Computed values

The Nb_V^{0} defect (site 2 of 4) in Co2VNbGe2 (#6) (48-atom cell, from the pure elements) was studied in N12 (remark: doubtful: it includes the strain energy of another functional's geometry), where its formation energy equals -0.45 eV.
Within DFT-HSE06, the Zn_Ga defect (next to 8 Ga and 4 Mn) in Ga3Mn2 (#83) (1 in 18) is found to have a density of states within about 0.4 eV of the Fermi level of 0.380 states/eV per atom, a spin polarisation near the Fermi level of -23.78 %, a net spin moment of the cell of 44.02 μB and a largest spin moment on one atom of 3.915 μB.
Within r2SCAN+SOC, the Sn_Sb defect in BiTi2Sc2Sb (#107) (1 in 5) is found to have a density of states within about 0.4 eV of the Fermi level of 1.087 states/eV per atom.
the ordered Mg0.5Cd0.25Zn0.25Te(11-20) surface (#160) (9.0 Å film) was studied in HISS, where its electron affinity equals 3.18 eV.
Within DFT-PBEsol, a (0001) surface slab of Ni2Fe7 (about 7 Å thick ({111} on the underlying cubic axes), with Ru for the outermost Fe) is found to have a magnetic moment of 1.51 μB per atom.
Within PET-OMat-S (machine-learned potential), Pb substituting for Co in B2 TiCo (Pm-3m) (1 in 16) is found to have a substitution energy of 2.41 eV.
Within DFT-PBEsol, the Ag_Y^{0} defect in AgY2Ge2 (#127) (30-atom cell, from the pure elements) (remark: doubtful) is found to have a formation energy of 2.99 eV.
the PtRu(10-11) surface (#166) (7.0 Å film) was studied in DFT-HSE06 (remark: doubtful: it includes the strain energy of another functional's geometry), where its surface energy equals 2.37 J/m².
As measured, Zn2GeO4 (hexagonal, R-3) has a refractive index of 1.802 (at 589 nm, along c). Within DFT-PBEsol, cubic spinel Zn2GeO4 (Fd-3m) is found to have a mean electronic relative permittivity of 4.630, a long-wavelength refractive index (mean over directions) of 2.152 and a birefringence (extraordinary less ordinary index) of 0.000.
The Bi_Sb defect (site 1 of 2) in ordered AlAs0.6Sb0.4 (#8) (1 in 6) was studied in vdW-DF-C09, where its computed widest gap near the Fermi level equals 1.019 eV and its computed gap between filled and empty levels equals 1.019 eV.
Al2Fe6B (#189) was studied in DFT-r2SCAN, where its volume equals 11.5 Å³ per atom.
The N_O defect (site 1 of 2) in YLa3O6 (#148) (1 in 24) was studied in SevenNet-l3i5 (machine-learned potential), where its substitution energy equals 5.27 eV.
Within HISS, the (001) surface of YPo (Fm-3m) (9.4 Å film) (remark: doubtful) is found to have a work function of 2.78 eV.
In experiments on WMoS2Se2 (alloy, P63/mmc), the optical gap is 1.74 eV (nanostructure, UV-Vis absorbance). A sheet of WMoS2Se2 (C2/m) (2 layers) was studied in HSEsol, where its computed smallest direct gap equals 2.107 eV.
the Al3CuPd4(110) surface (#123) (6.4 Å film) was studied in r2SCAN+SOC, where its density of states within about 0.2 eV of the Fermi level equals 0.368 states/eV per atom.
The Se_Cl defect in AuAgCs2Cl2Br4 (#139) (1 in 8) was studied in AM05, where its computed gap between filled and empty levels equals 0.000 eV.